Q: What does DFT-r2SCAN give for ScCuAl (Amm2)?
A: The formation enthalpy is -0.45 eV atom⁻¹.

Task: estimate the DFT-HSE06 result for ZnCoSi2O6 (C2/c).
Answer: formation enthalpy -2.36 eV atom⁻¹

Q: What does vdW-DF-cx give for BiGeTe$_{3}$ (No. 162)?
A: The formation enthalpy is -0.13 eV atom⁻¹.

Q: What does r2SCAN+D4 give for BiCuTe$_{2}$ (No. 62)?
A: The formation enthalpy is -0.14 eV atom⁻¹.
In the lab, BiCuTe2 (phase not stated) shows a formation enthalpy of -61.3 kJ/mol, or -0.159 eV/atom (298 K, EMF).

Q: What does DFT-r2SCAN give for NaPtCu (No. 74)?
A: The formation enthalpy is -0.26 eV atom⁻¹.

Task: estimate the DFT-r2SCAN result for Ti2Co21B6 (Fm-3m).
Answer: formation enthalpy -0.22 eV atom⁻¹

Task: estimate the DFT-PBEsol result for MnP-type PtGe (No. 62).
Answer: formation enthalpy -0.51 eV atom⁻¹
When it is measured, the formation enthalpy is -90.79 kJ/mol (direct synthesis calorimetry).

Task: estimate the r2SCAN+rVV10 result for Y$_{2}$OBr$_{2}$ (No. 164).
Answer: formation enthalpy -2.35 eV atom⁻¹

Task: estimate the DFT-r2SCAN result for NiSi$_{16}$N$_{31}$ (No. 146).
Answer: formation enthalpy -0.48 eV atom⁻¹

Task: estimate the r2SCAN+rVV10 result for ZrSnO4 (P2/c).
Answer: formation enthalpy -2.83 eV atom⁻¹

Q: What does DFT-PBEsol give for HfZr$_{3}$N$_{2}$ (No. 164)?
A: The formation enthalpy is -1.32 eV atom⁻¹.

Task: estimate the DFT-HSE06 result for LiPa3O8 (C2).
Answer: formation enthalpy -3.60 eV atom⁻¹

Task: estimate the r2SCAN+U+rVV10 result for CuCdVO$_{4}$ (No. 63).
Answer: formation enthalpy -1.73 eV atom⁻¹

Q: What does r2SCANh give for Y$_{8}$Sc$_{18}$GaN$_{27}$ (No. 156)?
A: The formation enthalpy is -2.00 eV atom⁻¹.

Q: What does DFT-r2SCAN give for LiNd$_{4}$Se$_{5}$ (No. 87)?
A: The formation enthalpy is -2.05 eV atom⁻¹.

Q: What does r2SCAN+U give for Co$_{8}$(BO$_{4}$)(PO$_{4}$)$_{3}$F$_{4}$ (No. 1)?
A: The formation enthalpy is -2.00 eV atom⁻¹.

Task: estimate the r2SCAN+rVV10 result for Sc4GaTe3 (P2/c).
Answer: formation enthalpy -1.19 eV atom⁻¹

Task: estimate the HSE06+D3 result for TbZnPO (R-3m).
Answer: formation enthalpy -2.07 eV atom⁻¹

Task: estimate the r2SCANh result for Mg$_{2}$ZrSn(SO$_{4}$)$_{6}$ (No. 146).
Answer: formation enthalpy -1.93 eV atom⁻¹

Task: estimate the DFT-r2SCAN result for La$_{2}$Ni$_{3}$Ge$_{5}$ (No. 72).
Answer: formation enthalpy -0.69 eV atom⁻¹

Task: estimate the r2SCAN+rVV10 result for CuCdGaS$_{3}$ (No. 8).
Answer: formation enthalpy -0.71 eV atom⁻¹

Q: What does r2SCAN+rVV10 give for Te$_{2}$O$_{5}$ (No. 4)?
A: The formation enthalpy is -1.09 eV atom⁻¹.

Task: estimate the DFT-r2SCAN result for CaCu$_{4}$Ga$_{2}$ (No. 139).
Answer: formation enthalpy -0.18 eV atom⁻¹

Task: estimate the HSE06+D3 result for In$_{2}$GeTe (No. 122).
Answer: formation enthalpy -0.15 eV atom⁻¹

Q: What does r2SCAN+U give for α-AgVO$_{3}$?
A: The formation enthalpy is -1.73 eV atom⁻¹.

Q: What does DFT-r2SCAN give for Lu$_{5}$S$_{2}$ (No. 15)?
A: The formation enthalpy is -1.04 eV atom⁻¹.

Q: What does DFT-r2SCAN give for BaLaAuS$_{3}$ (No. 62)?
A: The formation enthalpy is -1.81 eV atom⁻¹.

Task: estimate the DFT-r2SCAN result for Mg$_{2}$Rh$_{3}$In (No. 164).
Answer: formation enthalpy -0.56 eV atom⁻¹

Task: estimate the DFT-r2SCAN result for ζ-Mn$_{2}$N.
Answer: formation enthalpy -0.46 eV atom⁻¹

Q: What does r2SCAN+rVV10 give for SiTe3 (Pnma)?
A: The formation enthalpy is 0.01 eV atom⁻¹.

Task: estimate the r2SCAN+rVV10 result for Ba3GeCl2 (Immm).
Answer: formation enthalpy -1.82 eV atom⁻¹

Q: What does DFT-r2SCAN give for rock-salt LaN (No. 225)?
A: The formation enthalpy is -1.53 eV atom⁻¹.
When it is measured, the formation enthalpy is -299.4 kJ/mol (298 K).